Simulation summary

DFT (LDA) predicts that L10 NiPt [#123] ([001], [100] shear strain component = +4.5%) has a net magnetization of 0.31 μB/atom. Experimentally, unstrained NiPt (disordered, Fm-3m) has a saturation moment per atom of 0.25 μB (disordered, vibrating sample magnetometer).
r²SCAN+SOC gives Pb2CdSnSe4 [R-3m] (remark: doubtful: the gap is so narrow that the bands may be inverted) a hole effective mass (harmonic mean over directions) of 0.165 mₑ.
PET-OMat-S+D3(BJ) (machine-learned potential) gives orthorhombic C$_{2}$Cl$_{4}$N$_{3}$P [#63] an atomic volume of 19.5 Å3/atom.
DFT (LDA) gives orthorhombic tin monosulfide (SnS) [#44] an average DOS within approximately ±0.2 eV of the Fermi level of 0.052 states/eV per atom.
PET-OMat-S (machine-learned potential) predicts that tetragonal Co$_{4}$Pt$_{5}$ [#139] has a wavenumber of the lowest-lying optical phonon at the Brillouin zone centre (negative if imaginary) of 72.00 cm⁻¹.
HSEsol gives trigonal CaBeSbH [#156] an electron effective mass of 0.43 mₑ.
SevenNet-l3i5 (machine-learned potential) predicts that monoclinic Na$_{4}$K$_{2}$I$_{5}$Cl [#12] (remark: without LO-TO splitting) has a top zone-centre optical mode of 145 cm⁻¹.
DFT-r2SCAN predicts that orthorhombic Sc$_{3}$Hf$_{2}$ZrRu$_{3}$Ir$_{3}$ [#44] ((010)-plane biaxial strain: -0.75%) has an average DOS within approximately ±0.4 eV of the Fermi level of 0.279 states/eV per atom, an E(ε) − E(0) of 1.979 meV per atom and an average of the two in-plane principal stresses (tension taken as positive) of -2.577 GPa.
MACE-MPA-0 (machine-learned potential) gives stishovite (silica) an atomic volume of 8.1 Å3/atom. As measured, it has a volume of 7.77 Å³/atom (diffraction).
DFT-r2SCAN gives orthorhombic MgHfTiO$_{5}$ [#36] ((001)-plane biaxial strain: +0.8%) an atomic volume of 12.4 Å3/atom.
DFT-r2SCAN gives hexagonal Ni$_{3}$In an atomic volume of 12.7 Å3/atom.
GAM gives tetragonal FeTi$_{2}$Ge$_{2}$ [#127] (remark: doubtful: it relaxed to a cell whose proportions differ from the given one's by over 8%) an average DOS within approximately ±0.2 eV of the Fermi level of 0.540 states/eV per atom, a spin polarisation near the Fermi level of -0.80 % and a max. atomic spin moment m$_{s}$ of 2.615 μ_B.